Calculated properties

With r²SCAN+D4, we obtain for ordered Mg₀.₅Zn₀.₅S₀.₇₅Se₀.₂₅ (No. 6) a ⟨ε∞⟩ of 4.699 and a n∞ (orientational average) of 2.168.
With N12, we obtain for CuSc₂AsS₂ (No. 119) (remark: doubtful) a ⟨ε∞⟩ of 8.337 and a n∞ (orientational average) of 2.887.
Calculations on InAuZrCl₆ (No. 156) with DFT-LDA yield a ⟨ε∞⟩ of 4.024 and a n∞ (orientational average) of 2.006.
With GGA-PBEsol, we obtain for YNiSb (No. 216) (remark: doubtful) a ⟨ε∞⟩ of 18.28, a lattice thermal conductivity (κxx + κyy + κzz)/3 at 300 K of 9.560 W/mK, an isotopically pure lattice thermal conductivity κ_pure at 300 K, averaged over x, y and z of 9.820 W/mK and a n∞ (orientational average) of 4.275. When it is measured, the thermal conductivity is 2.3 W/(m K) (300 K, lattice part).